Simulation summary

formula, symmetry, system, theory, result, measured
K2WO4, "C2/m, #12", -, r²SCAN, formation energy from the elements -2.37 eV atom⁻¹, "formation enthalpy -1582 kJ/mol, or -2.342 eV/atom (298.15 K, assessed thermochemical value)"
Ag6CrF12, "R-3, #148", (01-12) surface plane, r²SCAN, work function φ 6.51 eV, -
CuAl2-type Ta2Ni, -, "(310) surface plane, non-spin-polarized", r²SCAN, γ_surf 3.02 J m⁻², -
HfVW, Cmcm, "double counting: fixed, bands: pbesol, kelvin: 600", "PBEsol+DMFT at 600 K with a fixed double counting, paramagnetic", band gap of the paramagnetic state from DMFT 0.0 eV; ratio of the DMFT effective mass to the band mass 1.12; Sommerfeld coefficient γ per formula unit from DMFT 8.8 mJ/(mol K²); largest long-lived local moment along one axis in paramagnetic DMFT 0.25 Bohr magnetons; largest DMFT instantaneous local moment m_inst along the spin quantisation axis 1.86 Bohr magnetons, -